{"compound": "MgHf2Pt2 (1 0 0)", "space_group": "No. 127", "method": "DFT-r2SCAN", "work function [eV]": 4.2}
{"compound": "aluminium", "method": "r2SCAN, from the Fermi surface", "mean plasma frequency [eV]": 12.33, "experiment": "plasma energy = 14.9 eV"}
{"compound": "SrLa17Sc6O36", "space_group": "P1", "method": "DFT-HSE06", "remark": "the magnetic order is undecided", "magnetic moment [μB/atom]": 0.0}
{"compound": "Sr8Bi11PO38", "space_group": "P2", "method": "r2SCANh", "calculated band gap [eV]": 1.4}
{"compound": "Zr8O8TeSe7", "space_group": "No. 146", "method": "r2SCANh", "calculated band gap [eV]": 2.7}
{"compound": "Mg6NiO8 (0 1 1)", "space_group": "No. 65", "method": "RPBE", "adsorption energy of O by RPBE [eV]": 2.74, "adsorption energy of Cl by RPBE [eV]": 0.93, "adsorption energy of O less that of Cl by RPBE [eV]": 1.81}
{"compound": "NaFe3O5", "space_group": "Cmcm", "method": "r2SCAN+U", "density [g/cm³]": 4.79, "energy above competing phases [meV/atom]": 41}
{"compound": "copper cadmium tin sulphide", "space_group": "No. 31", "method": "DFT-r2SCAN", "calculated least direct gap [eV]": 0.33, "experiment": "Cu2CdSnS4 (stannite, I-42m): band gap = 1.29 eV (direct)"}
{"compound": "rubidium metavanadate", "space_group": "No. 57", "method": "DFT-HSE06", "calculated band gap [eV]": 4.7, "experiment": "band gap = 3.1 eV (powder, 295 K, diffuse reflectance)"}
{"compound": "Mg2TeS", "space_group": "I-42d", "method": "HSEsol", "magnetic moment [μB/atom]": 0.0}
{"compound": "Pb5Ti5O14", "space_group": "No. 1", "method": "DFT-PBEsol", "bulk modulus [GPa]": 85}
{"compound": "Ni15BeSi24", "space_group": "No. 156", "method": "DFT-r2SCAN", "density [g/cm³]": 5.07, "energy above competing phases [meV/atom]": 41, "cohesive energy [eV/atom]": 4.99, "states at Fermi level [per eV per atom]": 0.23}